DFT results

PBEsol run on Ti₃Nb₂N₅ (R3̄m) finished: average DOS within approximately ±0.2 eV of the Fermi level = 0.400 states/eV per atom
revPBE run on potassium bismuth disulfide (KBiS₂) (Imma) finished: V/N = 28.0 A^3/atom [experimental value: KBiS2 (R-3m): volume 27.18 Å³/atom (293 K, diffraction)]
LDA run on Sr₂ScNbO₆ (P4/mmm) finished: computed band-gap energy = 0.71 eV
LDA run on SeMoO6, sheet (remark: doubtful) finished: E_vac − EF = 8.64 eV